- tetragonal CoZn (space group P4/mmm): the RPA on formation and cohesion (on r2SCAN's orbitals) cohesive energy E_coh from ACFDT-RPA 2.63 eV atom⁻¹
- monoclinic AlBO₅V (space group P2₁/c): r2SCAN+U volumetric mass density 3.96 g/cm^3, E_compound − E_competing phases -2 meV per atom
- rhombohedral AlN (space group R3̄m): DFT (r2SCAN) V/N 11.6 Å³ per atom [experiment: AlN (P63mc): volume 10.43 Å³/atom (diffraction)]
- tetragonal H₂HfMn₂Ti₂ (space group I4/mmm): DFT (r2SCAN) G-modulus 39 GPa, elastic modulus (E) 100 GPa
- Cs2KLi2I5 (space group Pnma): DFT (r2SCAN) V/N 42.7 Å³ per atom
- GSO (Gd₂O₅Si): hybrid DFT (HSE06) theoretical E_g (direct) 6.60 eV, theoretical band gap with SOC 6.38 eV [experiment: band gap 5.95 eV]
- cubic Co₃CuN (space group Pm3̄m): DFT (r2SCAN) G-modulus 100 GPa, elastic modulus (E) 261 GPa
- trigonal Ge₂Ru₃V (space group P3̄m1): DFT (r2SCAN) V/N 13.5 Å³ per atom
- monoclinic Ga₂O₄SnV (space group C2/m): r2SCAN+U+rVV10 volumetric mass density 6.28 g/cm^3, E_compound − E_competing phases 112 meV per atom, total density of states (TDOS) at E_F 0.13 per eV per atom
- monoclinic BiLi₅O (space group P2₁): DFT (r2SCAN) net spin moment 0.00 Bohr magnetons per atom
- CrTi2N4 (space group Fd-3m): DFT (r2SCAN) bulk modulus 246 GPa
- orthorhombic Cu₂HfMnS₄ (space group Pna2₁): r2SCAN+rVV10 theoretical E_g (direct) 1.30 eV
- Li2TaO3(OH) (space group I-4): DFT (r2SCAN) V/N 9.6 Å³ per atom
- cubic As₃La₄ (space group I4̄3d), (321) facet: DFT (r2SCAN) surface energy per unit area 0.95 J/m²
- LaCoNi4 (space group Cmmm), (221) surface: DFT (r2SCAN) work function Φ 3.66 eV
- orthorhombic LiS₄ScZn₂ (space group Pmn2₁), (101) facet: r2SCAN+rVV10 surface energy per unit area 0.63 J/m²